- CsNiF3 (space group R3m), neutral Ni vacancy (site 2 of 2), 30-atom cell: PBEsol (remark: doubtful: the moment doesn't fit the electron count, so bands are partly filled on this k-mesh) computed widest gap in the density of states around E_F 0.830 eV, computed HOMO-LUMO gap 0.000 eV
- CrFCl2 (space group Immm), Se substitutional on Cl, sublattice concentration 1/16: rVV10 (remark: doubtful) computed widest gap in the density of states around E_F 0.690 eV
- B3P2As (space group Pmm2): PBEsol+D3 computed widest gap in the density of states around E_F 0.985 eV, computed HOMO-LUMO gap 0.985 eV
- γ-CuMoO4 (space group P-1): r2SCAN0 computed widest gap in the density of states around E_F 4.311 eV, computed HOMO-LUMO gap 4.311 eV, largest local spin magnetic moment μ_spin 0.811 Bohr magnetons
- Na2TiF6 (space group P-31m): GW (G0W0@r2SCAN) computed widest gap in the density of states around E_F 9.803 eV, computed HOMO-LUMO gap 9.803 eV
- Gd2Zr2O7 pyrochlore: HSE06 computed widest gap in the density of states around E_F 4.648 eV, computed HOMO-LUMO gap 4.648 eV, largest local spin magnetic moment μ_spin 6.934 Bohr magnetons
- ordered CdSe0.625Te0.375 (space group P3m1): MS-B86bl computed widest gap in the density of states around E_F 0.366 eV, computed HOMO-LUMO gap 0.366 eV
- β-ZnP2 (space group P21/c), Bi substitutional on Zn (site 1 of 2), sublattice concentration 1/16: HSE06 computed widest gap in the density of states around E_F 0.639 eV, computed HOMO-LUMO gap 0.000 eV [experiment: undoped ZnP2 (beta, monoclinic, P21/c): band gap = 1.6 eV (exciton optical spectroscopy)]
- Ag2SeO4 (space group Fddd), Li substitutional on Ag, sublattice concentration 1/8: PBEsol computed widest gap in the density of states around E_F 0.412 eV, computed HOMO-LUMO gap 0.412 eV
- Cu3Nb2O8 (space group P-1), In substitutional on Cu (site 1 of 2), sublattice concentration 1/6: r2SCAN (remark: not the ground state) computed widest gap in the density of states around E_F 1.072 eV, computed HOMO-LUMO gap 0.000 eV [experiment: Cu3Nb2O8 (P-1): band gap = 2.5 eV (film, 145 nm, 295 K, UV-vis absorption edge)]
- orthorhombic Ba2SiO4 (space group Pnma), Ge substitutional on Si, sublattice concentration 1/4: HSE06 computed widest gap in the density of states around E_F 6.211 eV, computed HOMO-LUMO gap 6.211 eV
- Rb6Zr3S2F16 (space group P1), close pair: HSE06 computed widest gap in the density of states around E_F 3.961 eV, computed HOMO-LUMO gap 3.961 eV
- KMg4Sb3 (space group P4/mmm), neutral K vacancy, 32-atom cell: v2-sregTM computed widest gap in the density of states around E_F 0.938 eV, computed HOMO-LUMO gap 0.000 eV
- BaNCOI (space group Pnma), P substitutional on C, sublattice concentration 1/8: r2SCAN computed widest gap in the density of states around E_F 1.788 eV, computed HOMO-LUMO gap 0.986 eV
- Cs2Au2SnS4 (space group C2/c), Bi substitutional on Sn, sublattice concentration 1/4: HSE06 computed widest gap in the density of states around E_F 1.448 eV, computed HOMO-LUMO gap 0.768 eV, net spin magnetic moment per cell 1 Bohr magnetons, largest local spin magnetic moment μ_spin 0.165 Bohr magnetons
- ordered In0.25Al0.75N (space group P21), neutral In antisite on the Al site (site 1 of 3), 32-atom simulation cell: r2SCAN computed widest gap in the density of states around E_F 2.897 eV, computed HOMO-LUMO gap 2.897 eV
- Mn2FeTaO6 (space group R3), Cr substitutional on Mn (site 1 of 2), sublattice concentration 1/8: HSE06 computed widest gap in the density of states around E_F 1.596 eV, computed HOMO-LUMO gap 0.000 eV, net spin magnetic moment per cell 17 Bohr magnetons, largest local spin magnetic moment μ_spin 4.538 Bohr magnetons
- ordered In0.5Al0.5P (space group Cm), As substitutional on P (site 1 of 6), sublattice concentration 1/18: GW (G0W0@PBEsol) computed widest gap in the density of states around E_F 1.875 eV, computed HOMO-LUMO gap 1.875 eV [experiment: In0.5Al0.5P (zincblende random alloy, F-43m): smallest direct gap = 2.6 eV (film, low-temperature optical absorption)]
- Mn2GeI6 (space group P-31m), neutral Mn-site vacancy, 27-atom simulation cell: mTASK (remark: not the ground state) computed widest gap in the density of states around E_F 3.207 eV, computed HOMO-LUMO gap 0.000 eV
- rhombohedral LaAlO3 (space group R-3c), Ti substitutional on La, sublattice concentration 1/8: HSE06 (remark: doubtful) computed widest gap in the density of states around E_F 2.997 eV [experiment: undoped LaAlO3 (perovskite, R-3c): band gap = 5.6 eV]
- CdZnGeO4 (space group Cmcm), Hg substituting for Cd, 1 in 4: TASK computed widest gap in the density of states around E_F 2.293 eV, computed HOMO-LUMO gap 2.293 eV
- ordered Mg0.75Zn0.25O (space group Imm2): DD-r2SCANH computed widest gap in the density of states around E_F 5.949 eV, computed HOMO-LUMO gap 5.949 eV
- ZnGeO3 (space group Pnma): HSE06 computed widest gap in the density of states around E_F 3.970 eV, computed HOMO-LUMO gap 3.970 eV
- α-Ga2O3 (space group R-3c), B substituting for Ga, 1 in 16: RS-DDH computed widest gap in the density of states around E_F 5.228 eV, computed HOMO-LUMO gap 5.228 eV [experiment: undoped Ga2O3 (α, corundum, R-3c): band gap = 5.1 eV]